PbSbO2I in Cmcm was studied in HSE06, where its calculated min. direct gap equals 2.78 eV. Measurements on PbSbO2I (alloy, I4/mmm) find a band gap of 2.48 eV (UV/Vis diffuse reflectance).